As measured, ZnS (P63mc) has a volume of 19.81 Å³/atom (diffraction). We ran r²SCAN+rVV10 on wurtzite ZnS [P63mc] and found that its mean atomic volume is 19.4 Å³/atom.
We ran r2SCAN on the (110) surface of V2Mo3H [I-4m2] and found that its surface energy γ is 2.91 J/m².